Ge3C (P3m1), +0.8% biaxial strain in the (0001) plane
functional: GGA-PBE
lattice constant a: 3.669 Å
lattice constant c: 6.154 Å
density: 5.321 g/cm³
mean distance to the nearest neighbour: 2.153 Å
shortest distance from Ge to its first shell of neighbours: 2.022 Å
longest distance from Ge to its first shell of neighbours: 2.487 Å

β-NOTa
functional: GGA-PBE
volume: 11 Å³/atom
experiment: volume = 10.66 Å³/atom (diffraction)

Ag2SnZn (Fm-3m)
functional: GGA-PBEsol
remark: without LO-TO splitting
highest zone-center phonon: 119 cm-1

Ag3AuCu2Sn2 (Pm), biaxially strained by +3% in the (010) plane
functional: revPBE
density of states within about 0.2 eV of the Fermi level: 0.264 states/eV per atom

CH (P-3m1)
functional: r²SCAN
calculated band gap: 4.0 eV

Ge2O8SiZr (Pmmm)
functional: GGA-PBE
hole mass (harmonic mean over directions): 1.929 m_e

gallium niobate (C2/m)
functional: SCAN
remark: doubtful
hole mass (harmonic mean over directions): 2.818 m_e

AgFe2BiO4 (P4/nmm)
functional: PBE+U
lattice constant a: 7.398 Å
lattice constant c: 4.780 Å

AlGa2N3 (P63mc)
functional: HSE03
calculated band gap: 3.8 eV
experiment: AlGa2N3 (alloy, P63mc): band gap = 4.09 eV (film, photoluminescence peak)

zinc-blende ZnSe (F-43m), +3% biaxial strain in (111), no Poisson relaxation
functional: HSE06@PBE
calculated smallest direct gap: 1.746 eV
experiment: unstrained ZnSe (F-43m): band gap = 2.67 eV (300 K, direct)

Ag2InGe (Fm-3m)
functional: GGA-PBEsol
density: 8.833 g/cm³
mean distance to the nearest neighbour: 2.909 Å
lattice constant a: 6.718 Å
mean distance from the Ag site to its 8 nearest neighbours: 2.909 Å

CuZr (Cm), +3% biaxial strain in the (010) plane
functional: GGA-PBE
density of states within about 0.2 eV of the Fermi level: 1.077 states/eV per atom
energy relative to the unstrained cell: 14.06 meV/atom
mean in-plane stress, positive in tension: 3.940 GPa

Al3IrMn3Sn (P-6m2), biaxially strained by -2.4% in the (0001) plane
functional: MACE-MPA-0 (machine-learned potential)
energy relative to the unstrained cell: 11.62 meV/atom
mean in-plane stress, positive in tension: -5.735 GPa

Al4AsP2Sb (R3m)
functional: GFN1-xTB (tight binding)
volume: 22 Å³/atom

AgCo (P3m1)
functional: GGA-PBEsol
density of states within about 0.2 eV of the Fermi level: 0.580 states/eV per atom
mean Fermi velocity: 4.652 10⁵ m/s
spin polarisation near the Fermi level: -48.67 %
largest spin moment on one atom: 1.694 μB
Drude plasma energy (mean over directions): 6.322 eV
Drude plasma energy (in the basal plane): 6.714 eV

O4SiSn (C2), +0.8% [010] uniaxial strain
functional: SevenNet-0 (machine-learned potential)
energy relative to the unstrained cell: 0.151 meV/atom
uniaxial stress, positive in tension: 0.221 GPa

B11 CuTi, -1% [001] uniaxial strain
functional: EAM (force field)
volume: 15 Å³/atom
experiment: unstrained CuTi (P4/nmm): volume = 14.22 Å³/atom (diffraction)

ZrW2N3 (I4/mmm)
functional: r²SCAN+SOC
volume: 11 Å³/atom

BrPZn2 (P-6m2)
functional: rev-vdW-DF2
formation energy: 0.0 eV/atom

BaFe2S4 (I4/m)
functional: LAK
remark: doubtful: the average over energy may be far from the value at the Fermi level itself, and can even change the other way
density of states within about 0.2 eV of the Fermi level: 0.691 states/eV per atom

tungsten ditelluride, sheet, biaxially strained in plane by -0.75%
functional: r²SCAN
work function: 4.6 eV

GeO4Si (P21), +0.5% [100] uniaxial strain
functional: r²SCAN
volume: 15 Å³/atom

boron arsenide, sheet
functional: PET-OMat-S (machine-learned potential)
remark: without LO-TO splitting
highest zone-center phonon: 809 cm-1

westerveldite (iron arsenide), [001], [100] shear strain component = +1.2%
functional: GGA-PBE
largest spin moment on one atom: 1.151 μB
energy relative to the unstrained cell: 0.639 meV/atom
shear stress: 1.257 GPa
experiment: unstrained FeAs (MnP type, Pnma): ordered moment = 0.5 μB (for Fe, double-helical spin order)